Calculations on AgTlTeO3 in Iba2 with r2SCAN+rVV10 yield a volume per atom of 17.4 Å³/atom.
Calculations on ZrCo2Sb in Fm-3m with DFT-r2SCAN yield a volume per atom of 15.5 Å³/atom.
Calculations on Zr3O4 in I-43d with DFT-PBE yield a volume per atom of 11.1 Å³/atom.
With DFT-HSE06, we obtain for HgSrS2 in R-3m a volume per atom of 24.0 Å³/atom.
In the lab, CdBiO2Cl (P21/m) shows a volume of 18.65 Å³/atom (293 K, diffraction). Calculations on CdBiO2Cl in P21/m with DFT-r2SCAN yield a volume per atom of 19.6 Å³/atom.
With DFT-r2SCAN, we obtain for Ni2CoSc3Sb3 in Imm2 a volume per atom of 18.7 Å³/atom.
Calculations on NdAsS in Pnma with DFT-PBE yield a volume per atom of 22.9 Å³/atom.
Calculations on MoO2Br2 in Cm with r2SCAN+rVV10 yield a volume per atom of 23.8 Å³/atom.
Calculations on Al2Os in P6222 with DFT-r2SCAN yield a volume per atom of 13.8 Å³/atom.
With DFT-r2SCAN, we obtain for AgTlF6 in P-1 a volume per atom of 13.6 Å³/atom.
With DFT-r2SCAN, we obtain for spinel Cr2ZnSe4 a volume per atom of 20.9 Å³/atom.
Measurements on Ti2Tb2O5S2 (I4/mmm) find a volume of 14.89 Å³/atom (diffraction). With DFT-r2SCAN, we obtain for Ti2Tb2O5S2 in I4/mmm a volume per atom of 14.9 Å³/atom.
Calculations on NiVNb in R-3m with DFT-r2SCAN yield a volume per atom of 13.9 Å³/atom.
Experiment gives ZnLaCsTe3 (Cmcm) a volume of 37.97 Å³/atom (153 K, diffraction). Calculations on ZnLaCsTe3 in Cmcm with DFT-PBEsol yield a volume per atom of 37.6 Å³/atom.
With DFT-r2SCAN, we obtain for FeHfP in P-62m (no spin) a volume per atom of 13.4 Å³/atom.
Calculations on Li8V9O40As7 in P1 with r2SCAN+U yield a volume per atom of 11.3 Å³/atom.
With DFT-r2SCAN, we obtain for LiBaPO4 in I-4 a volume per atom of 14.4 Å³/atom.
With DFT-HSE06, we obtain for HfCa6O8 in Fm-3m a volume per atom of 14.5 Å³/atom.
With r2SCAN+U, we obtain for PtNiO3 in Cmmm a volume per atom of 10.5 Å³/atom.
With DFT-PBE, we obtain for Be3Mn2Si in P63/mmc a volume per atom of 9.5 Å³/atom.
Calculations on Co3MnHf2 in R-3m with DFT-PBE yield a volume per atom of 13.9 Å³/atom.
Calculations on Na3AsF6 in C2/m with DFT-r2SCAN yield a volume per atom of 14.3 Å³/atom.
In experiments on Te2SO7 (Pmn21), the volume is 14.33 Å³/atom (diffraction). With DFT-r2SCAN, we obtain for Te2SO7 in Pmn21 a volume per atom of 15.6 Å³/atom.
Calculations on CrCuCl4 in P4/mmm with DFT-r2SCAN yield a volume per atom of 32.7 Å³/atom.